Computed values

Within HSE06, monoclinic titanium pyrophosphate [No. 7] is found to have a computed bandgap energy of 5.4 eV.

monoclinic Cs2HgZn2SnTe6 [No. 15] was studied in r²SCAN+rVV10, where its computed bandgap energy equals 0.7 eV.

Within HSE06, tetragonal NdTeSe [No. 129] (remark: 4f levels left out) is found to have a computed bandgap energy of 0.0 eV.

Mg3In3As3Se2S [Pmm2] was studied in HSE06, where its computed bandgap energy equals 1.2 eV.

rhombohedral Ir4Pt [No. 166] was studied in r2SCAN, where its computed bandgap energy equals 0.0 eV.

trigonal GdYCu2O4 [No. 164] was studied in HSE06, where its computed bandgap energy equals 3.9 eV.

Within HSE06, hexagonal KSnSb [No. 186] is found to have a computed bandgap energy of 0.7 eV. Experiment gives it a band gap of 0.54 eV (powder, diffuse reflectance).

Within r²SCAN+U, tetragonal nickel dioxide [No. 87] is found to have a computed bandgap energy of 0.9 eV.

hexagonal CaIn2P2 [No. 194] was studied in DD-r²SCANH with spin-orbit coupling, where its computed bandgap energy equals 1.3 eV.

Li3Hf3Ta2Co5Ge5 [C2] was studied in HSE06, where its computed bandgap energy equals 1.7 eV.

Within HSE06, BaLa2Nb2WO12 [C2/c] is found to have a computed bandgap energy of 5.2 eV.

Within HSE06, orthorhombic Cs3In2BiAs2 [No. 64] is found to have a computed bandgap energy of 0.8 eV.

tetragonal LaVO4 [I41/amd] was studied in r²SCAN+U, where its computed bandgap energy equals 3.5 eV. As measured, LaVO4 (P21/c) has an optical gap of 3.4 eV (roughly, from a Tauc plot that assumes an indirect gap, at room temperature, by diffuse reflectance, on a polycrystal).

Within HSE06, monoclinic CsHg2Cl5 [No. 11] is found to have a computed bandgap energy of 3.7 eV.

Within r²SCAN+D4, rhombohedral SbTe [No. 166] is found to have a computed bandgap energy of 0.0 eV.

Gd2O3 [R-3c] was studied in r2SCAN, where its computed bandgap energy equals 4.5 eV. In experiments on Gd2O3 (bixbyite, Ia-3), the band gap is 5.3 eV.

Within HSE06, orthorhombic ordered LiGa1.4Al0.6SnSb [No. 25] is found to have a computed bandgap energy of 0.0 eV.

Within HSE06, cubic Ba2ZrPoO6 [No. 225] is found to have a computed bandgap energy of 4.0 eV.

Within HSE06, orthorhombic YAcO3 [No. 62] is found to have a computed bandgap energy of 5.8 eV.

Within DD-RSH-CAM with spin-orbit coupling, rhombohedral Sr3ScRhO6 [No. 167] is found to have a computed bandgap energy of 5.8 eV.

Within HSE06, orthorhombic KNaGa2BiSb7 [No. 31] is found to have a computed bandgap energy of 0.7 eV.

Within HSE06, monoclinic silica [No. 5] is found to have a computed bandgap energy of 7.5 eV. Experimentally, SiO2 (α-quartz, P3121) has a band gap of 8.9 eV.

Within r²SCANh, La2InN3 [C2/c] is found to have a computed bandgap energy of 2.7 eV.

Within r²SCAN+D4, 1T-silicon ditelluride [No. 164] is found to have a computed bandgap energy of 0.0 eV.